DFT results

face-centered cubic Rh(111) slab, thickness t = 10.9 Å
functional: r²SCAN
workfunction: 5.13 eV
lab value: work function 5.46 eV (single crystal, (111) face, recommended value from a review of measurements)

InAlO3 (space group R3m), neutral indium self-interstitial, 35-atom simulation cell, with respect to the elemental phases
functional: GGA-PBE
formation energy: 5.69 eV

CoPdNiSi6 (space group P3m1), Ru substituting for Ni, 1 in 4
functional: GGA-PBEsol
remark: doubtful
DOS near EF (about ±0.4 eV): 0.235 states/eV per atom

Cd5S4Se(11-20) slab (space group R3m), thickness t = 8.5 Å
functional: HSE06@PBE
calculated smallest valence-to-conduction band gap at the same k-point: 2.389 eV

Hf2Ga (space group I4/mcm), (101) surface, 10.4 Å film
functional: GGA-PBE
average nearest-neighbor distance ⟨dNN⟩: 2.771 Å
height difference between the highest and lowest nuclei in the film: 8.680 Å
minimum atomic pair distance r_min: 2.639 Å

TiMo2ReS8 (space group Pmm2)
functional: r²SCAN+D3(BJ)
cell volume per atom: 17.8 Å³/atom

TiSiN2O(010) slab (space group Cc), thickness t = 11.6 Å
functional: GGA-PBEsol
average nearest-neighbor distance ⟨dNN⟩: 1.705 Å
height difference between the highest and lowest nuclei in the film: 11.25 Å
minimum atomic pair distance r_min: 1.622 Å

Ge5Si(010) slab (space group Imm2), 18.2 Å thick hydrogen-passivated film
functional: r²SCAN
electron affinity χ: 3.77 eV

Ga4AlAs5 (space group I-4), (100) surface, 18.2 Å film
functional: GGA-PBE
electron affinity χ: 3.59 eV

InGaNSb (space group P3m1), (11-20) surface, 7.8 Å film
functional: r²SCAN
ionisation energy: 4.69 eV

AlGaAs2 (space group I-4m2), aluminum-site tin, on 1 of 8 sublattice sites
functional: GGA-PBE
lattice parameter along the a axis: 8.210 Å
lattice parameter c: 11.57 Å
doped-site bond distance d_avg, averaged over the 4 nearest neighbours: 2.667 Å
relative change in volume per atom: 2.449 %

HfS2 (space group I-42d), (110) surface, 7.8 Å film
functional: DFT-LDA
remark: doubtful: it includes the strain energy of another functional's geometry
surface energy γ: -0.14 J m-2